Simulation summary

## GeBi4Te7 [P-3m1], neutral Te vacancy (site 4 of 4), 36-atom cell
PBE0@PBE results
calculated maximum bandgap in the neighbourhood of the Fermi energy: 1.208 eV
calculated E_gap (HOMO-LUMO): 1.208 eV
experiment: undoped GeBi4Te7 (layered, alternating Bi2Te3 quintuple and GeBi2Te4 septuple layers, PbBi4Te7 type, P-3m1): band gap 0.17 eV (single crystal, 23 K, ARPES)

## rhombohedral ScIn₂GaO₆ [R3, No. 146]
PBE0 results
calculated maximum bandgap in the neighbourhood of the Fermi energy: 4.457 eV
calculated E_gap (HOMO-LUMO): 4.457 eV

## Zn3S2Se [Cm], P substituting for Se (site 2 of 2), 1 in 6
DFT-LDA results
calculated maximum bandgap in the neighbourhood of the Fermi energy: 1.233 eV
calculated E_gap (HOMO-LUMO): 0.000 eV

## monoclinic TiSiO₄ [P2, No. 3], N(O) center (site 2 of 6), 1 in 24
DFT-LDA results
calculated maximum bandgap in the neighbourhood of the Fermi energy: 2.701 eV
calculated E_gap (HOMO-LUMO): 0.194 eV

## monoclinic SnGeSiN₄ [Pm, No. 6]
GGA-PBEsol results
calculated maximum bandgap in the neighbourhood of the Fermi energy: 1.695 eV
calculated E_gap (HOMO-LUMO): 1.695 eV

## InAlN2 [R-3m], neutral In vacancy, under -0.5% of biaxial strain in the (0001) plane (on the ordered crystal's own axes), 28-atom cell
GGA-PBEsol results
remark: doubtful: the moment doesn't fit the electron count, so bands are partly filled on this k-mesh
calculated maximum bandgap in the neighbourhood of the Fermi energy: 2.196 eV
calculated E_gap (HOMO-LUMO): 0.000 eV
experiment: Al0.5In0.5N (alloy, wurtzite, P63mc): optical gap 2.56 eV (film, sputtered on sapphire, degenerate n-type 10^20-10^21 cm-3, Burstein-Moss shifted)

## rock-salt NaF [Fm-3m]
vdW-DF2 results
calculated maximum bandgap in the neighbourhood of the Fermi energy: 6.042 eV
calculated E_gap (HOMO-LUMO): 6.042 eV
experiment: band gap 11.5 eV

## hexagonal BN [P6̄m2, No. 187]
HSE06@PBE results
calculated maximum bandgap in the neighbourhood of the Fermi energy: 5.632 eV
calculated E_gap (HOMO-LUMO): 5.632 eV
experiment: optical gap 6.04 eV (deep-UV cryogenic micro-photoluminescence of the exciton)

## rhombohedral NaSbSSe [R3m, No. 160]
HSE06 hybrid DFT results
calculated maximum bandgap in the neighbourhood of the Fermi energy: 1.543 eV
calculated E_gap (HOMO-LUMO): 1.543 eV

## monoclinic Sc₉Al₆CN₁₄ [C2/m, No. 12]
PW91 results
remark: doubtful: the moment doesn't fit the electron count, so bands are partly filled on this k-mesh
calculated maximum bandgap in the neighbourhood of the Fermi energy: 0.439 eV
calculated E_gap (HOMO-LUMO): 0.000 eV

## cubic Li₃NbS₄ [P4̄3m, No. 215], As(S) center, 6.25% As
rSCAN results
calculated maximum bandgap in the neighbourhood of the Fermi energy: 1.994 eV
calculated E_gap (HOMO-LUMO): 0.000 eV

## RbCaF3 [Pm-3m]
r2SCAN+D3(BJ)-ATM results
calculated maximum bandgap in the neighbourhood of the Fermi energy: 7.491 eV
calculated E_gap (HOMO-LUMO): 7.491 eV
experiment: band gap 10.8 eV (perovskite, impurity luminescence excitation spectrum)

## tetragonal Li₂PbGeS₄ [I4̄2m, No. 121], V(Pb)⁰ center, 32-atom cell
HSE06 hybrid DFT results
remark: doubtful: the moment doesn't fit the electron count, so bands are partly filled on this k-mesh
calculated maximum bandgap in the neighbourhood of the Fermi energy: 2.595 eV
calculated E_gap (HOMO-LUMO): 0.000 eV
total magnetization of the cell: 0.750 μ_B
maximum spin magnetic moment on a single atom: 0.085 μ_B
experiment: undoped Li2PbGeS4 (I-42m): band gap 2.41 eV

## vacancy-ordered double perovskite Cs₂HfCl₆, S(Cl) center, 1 in 24
HSE06 hybrid DFT results
remark: doubtful: the cells may be in different spin or electronic states, so their differences needn't come from the stated change
calculated maximum bandgap in the neighbourhood of the Fermi energy: 2.688 eV
calculated E_gap (HOMO-LUMO): 1.726 eV
experiment: undoped Cs2HfCl6 (Fm-3m): optical gap 5.6 eV (powder, photoluminescence excitation maximum of the intrinsic 375 nm emission)

## monoclinic Ge₃Si₃N₈ [C2, No. 5], Bi(Si) center (site 2 of 2), 1 in 6
HSE06+D3(BJ) results
calculated maximum bandgap in the neighbourhood of the Fermi energy: 1.143 eV
calculated E_gap (HOMO-LUMO): 0.804 eV
total magnetization of the cell: 0.996 μ_B
maximum spin magnetic moment on a single atom: 0.198 μ_B

## monoclinic GaAl₇N₈ [Cm, No. 8]
RPBE+D3 results
calculated maximum bandgap in the neighbourhood of the Fermi energy: 4.046 eV
calculated E_gap (HOMO-LUMO): 4.046 eV

## half-Heusler ZrPtSn, Pb(Sn) center, 1 in 16
HSE06 hybrid DFT results
calculated maximum bandgap in the neighbourhood of the Fermi energy: 1.330 eV
calculated E_gap (HOMO-LUMO): 1.330 eV

## rhombohedral LaYAl₂O₆ [R32, No. 155], V(Y)⁰ center, 40-atom cell
GGA-PBEsol results
calculated maximum bandgap in the neighbourhood of the Fermi energy: 4.556 eV
calculated E_gap (HOMO-LUMO): 0.000 eV

## Bi₂Sb₂Se₃Te₃, two-dimensional crystal
GGA-PBE results
calculated maximum bandgap in the neighbourhood of the Fermi energy: 0.442 eV
calculated E_gap (HOMO-LUMO): 0.442 eV

## HfZrSi2O8 [Pm], neutral Si vacancy (site 2 of 2), 24-atom cell
HSE06 hybrid DFT results
calculated maximum bandgap in the neighbourhood of the Fermi energy: 2.665 eV
calculated E_gap (HOMO-LUMO): 0.482 eV
total magnetization of the cell: 4 μ_B
maximum spin magnetic moment on a single atom: 1.192 μ_B

## LiH2OBr [Cmcm], Te substituting for Br, 25% Te
revPBE+D3(BJ) results
calculated maximum bandgap in the neighbourhood of the Fermi energy: 3.302 eV
calculated E_gap (HOMO-LUMO): 0.000 eV

## tetragonal YBiO₄ [I4₁/amd, No. 141]
GGA-PBE results
calculated maximum bandgap in the neighbourhood of the Fermi energy: 2.109 eV
calculated E_gap (HOMO-LUMO): 0.803 eV

## rhombohedral Al₂CS [R3m, No. 160], V(S)⁰ center, under -2% of biaxial strain in the (0001) plane (on the ordered crystal's own axes), 28-atom cell
PBE0@PBE results
calculated maximum bandgap in the neighbourhood of the Fermi energy: 2.389 eV
calculated E_gap (HOMO-LUMO): 2.389 eV

## monoclinic YNbO₄ [P2₁, No. 4]
revPBE results
calculated maximum bandgap in the neighbourhood of the Fermi energy: 2.936 eV
calculated E_gap (HOMO-LUMO): 2.936 eV
experiment: YNbO4 (C2/c): band gap 4.1 eV (powder, absorption edge and luminescence excitation)